First-principles data

| Crystal | Symmetry | System | Theory | Remark | Result | lab value |
|---|---|---|---|---|---|---|
| Zr3Al4C6 | R-3m | - | DFT-PBE | - | crystal density 4.72 g/cm³; decomposition energy (negative if stable) 39 meV/atom; E_coh per atom 6.56 eV per atom; density of states at the Fermi energy 0.17 per eV per atom | - |
| Li₃Sn | No. 166 | - | DFT-r2SCAN | - | crystal density 3.23 g/cm³; decomposition energy (negative if stable) 56 meV/atom; E_coh per atom 2.37 eV per atom; density of states at the Fermi energy 0.27 per eV per atom | - |
| Pb₃ScAl₃O₆(PO₄)₂ | No. 150 | - | r2SCAN+rVV10 | - | theoretical minimum vertical gap between the valence and conduction bands 4.08 eV | - |
| PtPo₂I₆ | No. 2 | - | r2SCAN+rVV10 | - | E_form -0.19 eV per atom | - |
| BaNi₂GeP | No. 62 | - | DFT-HSE06 | - | theoretical band gap 0.00 eV | - |
| YbMg | No. 221 | - | DFT-r2SCAN | - | E_form -0.10 eV per atom | - |
| Li₃As | No. 225 | - | DFT-r2SCAN | - | V/N 14.2 Å³/atom | Li3As (P63/mmc): volume 16.27 Å³/atom (diffraction) |
| SbAsF₆ | No. 160 | - | r2SCAN+D4 | - | theoretical band gap 6.03 eV | - |
| Ba₂CoO₄ | No. 14 | - | r2SCAN+U | - | E_form -2.26 eV per atom | - |
| KB₃H₈ | No. 63 | - | DFT-r2SCAN | - | high-frequency dielectric constant ε∞ (r2SCAN) 2.53 | - |
| RbCa(OH)3 | P1 | - | r2SCAN+rVV10 | - | V/N 12.5 Å³/atom | - |
| K₂PdS₆ | No. 84 | - | r2SCAN+rVV10 | - | crystal density 2.94 g/cm³; decomposition energy (negative if stable) 20 meV/atom; E_coh per atom 3.40 eV per atom | - |
| Ag3TaS4 | I-43m | - | DFT-r2SCAN | - | crystal density 6.63 g/cm³; decomposition energy (negative if stable) 128 meV/atom; E_coh per atom 4.00 eV per atom | - |
| Cs₃TaS₄ | No. 62 | - | r2SCAN+rVV10 | - | magnetic moment per atom 0.00 μB per atom | - |
| ZrMnBe | No. 63 | - | DFT-r2SCAN | - | V/N 14.8 Å³/atom | - |
| orthorhombic CaHfO₃ | - | gap: HSE06, wavelength: 589, thickness: 500 | r2SCAN+rVV10 with independent particles and HSE06's gap, at long wavelengths | - | zero-frequency IPA refractive index n(0) 1.96; long-wavelength birefringence in the independent-particle approximation 0.016 | - |
| TiMnSn4 | P4/nbm | - | DFT-r2SCAN | - | crystal density 7.41 g/cm³; decomposition energy (negative if stable) 75 meV/atom; E_coh per atom 3.56 eV per atom; density of states at the Fermi energy 0.49 per eV per atom | - |
| Ba₃Cd₂Sb₄ | No. 12 | - | DFT-HSE06 | - | theoretical band gap 0.00 eV | - |
| Rb7Br9 | P2/m | start: HSE06 | G0W0@HSE06 | - | smallest direct quasiparticle gap from G0W0 on top of HSE06 5.29 eV; Eg^dir − Eg (HSE06+G0W0) 0.01 eV | - |
| K₂CoTe₂ | No. 72 | - | DFT-r2SCAN | - | crystal density 3.73 g/cm³; decomposition energy (negative if stable) -3 meV/atom; E_coh per atom 3.01 eV per atom | - |
| Sr2MnAlO5 | Ima2 | transition: Néel | r2SCAN+U fit to orders, Monte Carlo | - | Néel temperature from energy mapping 40 K | - |
| K₂Ba₂W₃O₁₂ | No. 1 | - | DFT (LDA) | - | crystal density 5.07 g/cm³ | - |
| Na₂RuOsO₆ | No. 148 | - | DFT-r2SCAN | - | V/N 10.8 Å³/atom | - |
| ScCoH₆ | No. 15 | - | DFT-r2SCAN | - | theoretical band gap 1.59 eV | - |
| SbAsO4 | C2/c | - | r2SCAN+D4 | - | crystal density 5.84 g/cm³ | - |
| half-Heusler LiCaP | F-43m | - | r2SCAN+rVV10 | - | theoretical band gap 2.19 eV | - |
| HoCu₂Si₂ | No. 139 | - | DFT-r2SCAN | - | crystal density 7.52 g/cm³; decomposition energy (negative if stable) -112 meV/atom; density of states at the Fermi energy 0.22 per eV per atom | - |
| RbAgSe | No. 129 | - | an optimally tuned hybrid with spin-orbit coupling | - | theoretical band gap 1.85 eV | - |
| LiSmS₂ | No. 166 | - | DFT-PBEsol | 4f moments left out | magnetic moment per atom 0.00 μB per atom | - |
| ordered HgBr₀.₅Cl₀.₅ | No. 198 | - | r2SCAN+rVV10 | - | crystal density 6.25 g/cm³; decomposition energy (negative if stable) 93 meV/atom; E_coh per atom 1.59 eV per atom | - |
| Ba₃GaSb₃ | No. 62 | - | r2SCAN+rVV10 | - | crystal density 5.25 g/cm³; decomposition energy (negative if stable) -30 meV/atom; E_coh per atom 3.71 eV per atom | density 5.28 g/cm³ (orthorhombic, calculated from X-ray cell) |
| LiAcS2 | P212121 | - | DFT-r2SCAN | - | crystal density 4.50 g/cm³; E_coh per atom 4.80 eV per atom | - |